First-principles data

[SevenNet-l3i5 (machine-learned potential)] ordered AgTa₀.₅Nb₀.₅O₃ (No. 146): volume per atom = 12.7 A^3/atom
[PBE+D3(BJ)] alpha-Br₃Ti: volume per atom = 26.6 A^3/atom [experimental value: volume = 28.21 Å³/atom (diffraction)]
[PET-OMAD-S (machine-learned potential)] CaCl₂ (No. 225): volume per atom = 24.2 A^3/atom [experimental value: CaCl2 (Pnnm): volume = 28.09 Å³/atom (diffraction)]
[GGA-PBEsol] zinc-blende SZn: volume per atom = 19.2 A^3/atom [experimental value: volume = 19.84 Å³/atom (diffraction)]
[SevenNet-l3i5 (machine-learned potential)] ordered Mg₀.₇₅Zn₀.₂₅GeO₃ (No. 5): volume per atom = 11.4 A^3/atom
[GGA-PBEsol] ordered Hf₀.₅Zr₀.₅O₂ (No. 119): volume per atom = 14.1 A^3/atom
[GGA-PBEsol] ordered BaZr₀.₅Ti₀.₅O₃ (No. 38): volume per atom = 13.8 A^3/atom
[GGA-PBE] AlO₆Sc₃ (No. 146): volume per atom = 11.0 A^3/atom